DFT results

TaRuAu (space group I4mm), substitutional Ni impurity at the Au site, 1 in 9 by HSE06 → computed widest DOS gap near the Fermi level EF 0.245 eV, computed HOMO-LUMO gap 0.000 eV
zinc gallate spinel, substitutional Co impurity at the Ga site, 1 in 8 by r2SCAN → computed widest DOS gap near the Fermi level EF 2.336 eV, computed HOMO-LUMO gap 2.336 eV
ordered Sb2Se0.5Te2.5, neutral Sb on the Te site (site 1 of 3) in a sheet, 20-atom cell by PBEsol → computed widest DOS gap near the Fermi level EF 0.524 eV, computed HOMO-LUMO gap 0.000 eV
chalcopyrite copper gallium telluride, substitutional Al impurity at the Ga site, 1 in 10 by HSE06 → computed widest DOS gap near the Fermi level EF 1.448 eV, computed HOMO-LUMO gap 1.448 eV [expt.: undoped CuGaTe2 (I-42d): band gap = 1.2 eV]
BaMoO4 (space group C2/c), Ca substituting for Mo, 1 in 4 by HSE06 (remark: doubtful) → computed widest DOS gap near the Fermi level EF 2.876 eV [expt.: undoped BaMoO4 (scheelite, I41/a): optical gap = 4.3 eV (powder, solid-state synthesis at 900 C, crystallite size 154 nm, UV-Vis absorption)]
Ga2Al2PAs3 (space group Fmm2), Si substituting for As (site 1 of 2), 1 in 12 by TM → computed widest DOS gap near the Fermi level EF 1.098 eV, computed HOMO-LUMO gap 0.000 eV
In3Al4As7 (space group Cm), substitutional Si impurity at the As site (site 1 of 7), 1 in 21 by HSE06 → computed widest DOS gap near the Fermi level EF 1.376 eV, computed HOMO-LUMO gap 0.000 eV
Hg5O4Br2 (space group Ibam), substitutional In impurity at the Hg site (site 1 of 3), 1 in 20 by r2SCAN+D4 → computed widest DOS gap near the Fermi level EF 0.233 eV, computed HOMO-LUMO gap 0.000 eV
tetragonal barium tungstate, substitutional Ti impurity at the Ba site, 1 in 4 by HSE06 → computed widest DOS gap near the Fermi level EF 3.410 eV, computed HOMO-LUMO gap 0.709 eV, total spin magnetic moment of the cell 2 μ_B, maximum atom-resolved spin moment 1.191 μ_B
magnesium germanium phosphide (space group I-42d) by N12-SX → computed widest DOS gap near the Fermi level EF 2.301 eV, computed HOMO-LUMO gap 2.301 eV [expt.: MgGeP2 (sphalerite, F-43m): band gap = 2.0 eV]
ordered Sc0.25In0.5Ga0.25N (space group Cm), substitutional Mg impurity at the Sc site, 1 in 4 by HSE06 → computed widest DOS gap near the Fermi level EF 2.175 eV, computed HOMO-LUMO gap 0.000 eV
alpha-germanium telluride (space group R3m) by HSE06 → computed widest DOS gap near the Fermi level EF 0.748 eV, computed HOMO-LUMO gap 0.748 eV [expt.: optical gap = 0.5 eV]
ordered CdS0.5Se0.5 (space group Pmm2), neutral vacant S site (site 2 of 2), 24-atom cell by M06-SX → computed widest DOS gap near the Fermi level EF 1.744 eV, computed HOMO-LUMO gap 1.744 eV
Ca2NbN3 (space group Cmc2_1) by r2SCAN-L → computed widest DOS gap near the Fermi level EF 2.869 eV, computed HOMO-LUMO gap 2.869 eV
MgGaAlO4 (space group C2/m), substitutional Cd impurity at the Ga site, 1 in 6 by HSE06 → computed widest DOS gap near the Fermi level EF 4.113 eV, computed HOMO-LUMO gap 0.746 eV, total spin magnetic moment of the cell 1 μ_B, maximum atom-resolved spin moment 0.407 μ_B
ferroelectric rubidium dihydrogen phosphate by HSE06 → computed widest DOS gap near the Fermi level EF 7.007 eV, computed HOMO-LUMO gap 7.007 eV
magnesium hafnate (space group R-3), neutral Hf on the Mg site, 40-atom cell by HSE06 → computed widest DOS gap near the Fermi level EF 5.539 eV, computed HOMO-LUMO gap 0.902 eV
B5N3P2 (space group Imm2), substitutional Zn impurity at the B site (next to 4 N), 1 in 35 by HSE06 → computed widest DOS gap near the Fermi level EF 0.771 eV, computed HOMO-LUMO gap 0.000 eV
Mg2MnO3 (space group C2/m), substitutional Li impurity at the Mg site, 1 in 8 by AM05 (remark: doubtful) → computed widest DOS gap near the Fermi level EF 0.580 eV
red lead (space group Pbam), substitutional Ca impurity at the Pb site (site 2 of 2), 1 in 12 by r2SCAN+rVV10 → computed widest DOS gap near the Fermi level EF 1.422 eV, computed HOMO-LUMO gap 1.422 eV [expt.: undoped Pb3O4 (red lead, P42/mbc): band gap = 2.25 eV]
chalcopyrite zinc tin arsenide (space group I-42d) by HISS → computed widest DOS gap near the Fermi level EF 1.015 eV, computed HOMO-LUMO gap 1.015 eV [expt.: band gap = 0.73 eV (chalcopyrite, 300 K)]
ordered Hf0.75Ti0.25O2 (space group P-43m), neutral interstitial O, 24-atom cell by PBEsol → computed widest DOS gap near the Fermi level EF 3.145 eV, computed HOMO-LUMO gap 3.145 eV
famatinite-type In0.75Ga0.25As by HSEsol → computed widest DOS gap near the Fermi level EF 0.437 eV, computed HOMO-LUMO gap 0.437 eV [expt.: In0.75Ga0.25As (alloy, F-43m): band gap = 0.57 eV (13 K, photoluminescence)]
CaInVF6 (space group P312) by PBEsol+U (remark: doubtful) → computed widest DOS gap near the Fermi level EF 2.493 eV